Simulation summary

Crystal & Symmetry & Case & Theory & Remark & Volume per atom [Å³/atom] & expt. \\
\hline
AgCr$_4$MnSe$_8$ & F$\bar{4}$3m & biaxially strained by -1.6% in the (001) plane & PBEsol & - & 20.4 & - \\
NiSe$_4$Y$_5$ & I4/m & biaxially strained by +1.6% in the (001) plane & HSE06 & - & 24.2 & - \\
O$_{10}$SSeSn$_2$ & C2 & under an applied pressure of 6 GPa & SevenNet-0+D3(BJ) (machine-learned potential) & - & 12.7 & - \\
Nb$_3$Si$_2$ & P4/mbm & biaxially strained by +0.8% in the (100) plane & r2SCAN & - & 16.0 & - \\
Co$_3$Ga$_2$IrMn$_2$ & P$\bar{4}$m2 & - & r2SCAN & - & 12.2 & - \\
Rh & R$\bar{3}$m & - & MEAM (force field) & - & 13.7 & Rh (Fm-3m): volume 13.75 Å³/atom (diffraction) \\
BaFeMnP$_2$ & I$\bar{4}$m2 & - & r2SCAN & doubtful: this method may have relaxed the cell to another structure than the given one & 20.3 & - \\
CSe2 & Cmce & at 3 GPa & r2SCAN+rVV10 & - & 23.1 & - \\
Ba$_2$PdS & P4/mmm & - & r2SCAN & - & 33.3 & - \\
vacancy-ordered double perovskite Cl$_6$PtRb$_2$ & - & biaxially strained by +0.5% in the (001) plane & CHGNet 0.3.0 (machine-learned potential) & - & 29.3 & unstrained Cl6PtRb2 (Fm-3m): volume 26.81 Å³/atom (diffraction) \\
Ru$_3$Ti$_5$ & P4/mmm & biaxially strained by +2.4% in the (100) plane & r2SCAN & - & 15.5 & - \\
Be$_3$Hg$_4$Se$_2$Te$_5$ & R3m & - & PBEsol & - & 27.5 & - \\
Bi$_6$Ce$_2$LaSn$_3$ & C2/m & uniaxially strained by +2% along [010] & r2SCAN & - & 29.4 & - \\
Cs2NaGaBr6 & Fm-3m & - & PBEsol & - & 31.9 & - \\
BaCa$_2$FGaO$_4$ & I4/mcm & biaxially strained by -1% in the (001) plane & HSE06 & - & 13.5 & - \\
Bi$_6$O$_8$S & R$\bar{3}$ & - & PBEsol & - & 17.4 & - \\
Cd$_6$SSe$_6$Sn & R3m & - & MACE-MPA-0 (machine-learned potential) & - & 23.8 & - \\
Ir$_2$W & C2/m & - & PET-OMat-S (machine-learned potential) & - & 15.0 & - \\
Co$_2$Ni$_3$Si$_{10}$ & Immm & biaxially strained by +2.4% in the (001) plane & MACE-MPA-0 (machine-learned potential) & - & 13.5 & - \\
Rh$_8$V & I4/mmm & under an applied pressure of 6 GPa & r2SCAN & - & 13.3 & - \\
AlCuIrNi & Pmmm & - & PBEsol & - & 12.3 & - \\
Cu$_4$Pd$_3$Pt & P4/mmm & P4/mmm ordering, 33% unlike pairs & EAM (force field) & - & 13.4 & - \\
Ba$_2$O$_9$SrTi$_3$ & Amm2 & biaxially strained by -4.5% in the (010) plane & rigid-ion Morse (force field) & doubtful & 11.8 & - \\
MgNbPt2 & P4/mmm & - & PET-OMAD-S (machine-learned potential) & - & 15.7 & - \\